First-principles data

MgSnN2 (space group R3m) / GGA-PBE / volume 14 Å³ per atom
V2HfCN2 (space group P3m1) / MACE-MPA-0 (machine-learned potential) / volume 10 Å³ per atom
Cs2AuAlCl6 (space group Pmn21), at 4 GPa / GGA-PBE / volume 26 Å³ per atom
orthorhombic tridymite (SiO2) (space group C2221), +1.5% uniaxial strain along [010] / MACE-MPA-0 (machine-learned potential) / volume 16 Å³ per atom; vs measured: unstrained SiO2 (C2221): volume = 15.08 Å³/atom (diffraction)
GeSiCSn (space group Pmm2) / GGA-PBE / volume 18 Å³ per atom
SnGe3Si2N8 (space group Pm), -0.75% uniaxial strain along [100] / GGA-PBE / volume 13 Å³ per atom
CdSnO2 (space group P4mm), at 2 GPa / r2SCAN+D3(BJ) / volume 16 Å³ per atom
H2InFeS4 (space group Pm) / DFT-LDA / volume 16 Å³ per atom
CoZn (space group P-6m2) / optB86b-vdW / volume 12 Å³ per atom
zinc-blende SiGe (space group F-43m) / RPBE / volume 23 Å³ per atom
VFe2P2 (space group Pbcm) / GGA-PBE / volume 11 Å³ per atom
ZrSi2O6 (space group C222) / GGA-PBEsol / volume 17 Å³ per atom
LiAgTa2O6 (space group R32), +1.5% biaxial strain in the (0001) plane / PET-OMat-S (machine-learned potential) / volume 12 Å³ per atom
In3P2As (space group I-4m2) / MACE-MPA-0+D3(BJ) (machine-learned potential) / volume 27 Å³ per atom
GeZrN2 (space group P-6m2) / PET-OMAD-S (machine-learned potential) / volume 12 Å³ per atom
Zr5CuSb3 (space group P63/mcm) / GGA-PBE / volume 21 Å³ per atom